Simulation summary

Crystal; Space group; System; Functional; Remark; Result; experiment
Mg4SSe2Te; C2/m; -; PET-OMAD-S (machine-learned potential); -; formation energy from the elements -1.18 eV per atom; -
rhombohedral Mg8BaAs6; R-3; -; PBEsol; -; "directional harmonic mean hole mass ⟨1/m_h*⟩⁻¹ 0.228 m0; G_VRH 25.73 GPa; Young's modulus (Voigt–Reuss–Hill average) 65.87 GPa; elastic stiffness constant C11 89.32 GPa; elastic stiffness constant C12 41.33 GPa"; -
monoclinic B2BrI5; Pm; at 2 GPa; HSE06+D3; -; cell volume per atom 33.0 Å³ per atom; -
tetragonal LiAlI4 (lithium aluminum iodide); I-4; -; PBEsol; -; Debye temperature from elastic constants 91.05 K; -
hexagonal Zr3Zn; P-6m2; -; HSE06; -; elastic stiffness constant C44 -14.53 GPa; -
tetragonal SnCdSe2; P4/mmm; -; rVV10; -; cell volume per atom 26.3 Å³ per atom; -
B2 MgAg; Pm-3m; -; PBEsol; -; cell volume per atom 17.7 Å³ per atom; volume 18.16 Å³/atom (diffraction)
monoclinic Pt2NbTa; C2/m; -; PBEsol; -; average DOS within approximately ±0.2 eV of the Fermi level 0.785 states/eV per atom; -
tetragonal CuAg2AsO4; I-4; -; r2SCAN; -; cell volume per atom 14.0 Å³ per atom; -
hexagonal Al3Zn2IrY3; P-62m; -; HSE06; -; average DOS within approximately ±0.2 eV of the Fermi level 0.633 states/eV per atom; -
orthorhombic Zn2Li2RbCsO4; C222; +2% uniaxial strain along [001], other dimensions held; optB88-vdW+U; -; theoretical direct gap E_g,dir 2.731 eV; -
orthorhombic Al2NP; Pmc21; -; r2SCAN; -; "lowest optical phonon frequency at Γ (imaginary shown as negative) 148.3 cm⁻¹; lattice thermal conductivity (κ_xx + κ_yy + κ_zz)/3 at 300 K 62.22 W/mK; orientation-averaged phonon thermal conductivity at 300 K for isotopically pure material 62.23 W/mK"; -
monoclinic GaIn2Sc6S3; C2/m; -; PBEsol; -; "average DOS within approximately ±0.4 eV of the Fermi level 0.488 states/eV per atom; G_VRH 46.95 GPa; Young's modulus (Voigt–Reuss–Hill average) 118.7 GPa; max. Γ phonon freq. (computed cell) 375.3 cm⁻¹; Sc2InS–Sc2GaS mixing energy (R-3m endmembers as reference) 14.95 meV/atom; Poisson's ratio ν_H in the Hill approximation 0.265"; -
orthorhombic Fe2MnMo3W3Nb3; Imm2; -; r2SCAN; doubtful; average nearest-neighbor distance around Fe (CN = 8) 2.707 Å; -
rhombohedral Zn2MgSr; R-3m; on the lattice of SrMgCu2; PBEsol; -; "lowest optical phonon frequency at Γ (imaginary shown as negative) 98.15 cm⁻¹; ρ_ph(300 K) in the ab plane 14.90 μΩ-cm; ρ_ph(300 K) along c 31.68 μΩ-cm; λ 0.460; electronic mean free path at T = 300 K 6.822 nm"; -
Rh2O3(II)-type diindium trioxide; -; +1.5% biaxial strain in the (010) plane; PBE0-1/3; -; theoretical energy gap 3.96 eV; In2O3 (Ia-3): optical gap 3.75 eV (direct, undoped)
monoclinic NiCoMg4O6; C2/m; -; PBEsol+DMFT; -; theoretical energy gap 4.71 eV; -
orthorhombic GaIn2BSb4; Pmm2; -; r2SCAN; -; formation energy from the elements 0.05 eV per atom; -
SrAgAs; P63/mmc; -; TM; -; cell volume per atom 24.2 Å³ per atom; volume 24.55 Å³/atom (diffraction)
tetragonal AgTiZr2; P4/mmm; -; HSE06; -; Debye temperature from elastic constants 343.9 K; -
chalcopyrite silver indium disulfide; I-42d; +3% shear strain between [100] and [001]; B3LYP; -; "theoretical direct gap E_g,dir 1.694 eV; strain energy E_s 1.861 meV/atom; shearing stress (τ) 0.760 GPa"; unstrained AgInS2 (chalcopyrite, I-42d): band gap 1.87 eV (direct)
ω-columbium; P6/mmm; -; HSE06; -; "average DOS within approximately ±0.4 eV of the Fermi level 0.825 states/eV per atom; max. Γ phonon freq. (computed cell) 256.9 cm⁻¹"; -
orthorhombic Sb2SiO5; Cmc21; -; HSE06; doubtful: it relaxed to a cell whose proportions differ from the given one's by over 8%; formation energy from the elements -1.82 eV per atom; -
V3Zn6Al2Ga; C2/m; at 2 GPa; PET-OMAD-S (machine-learned potential); -; cell volume per atom 13.4 Å³ per atom; -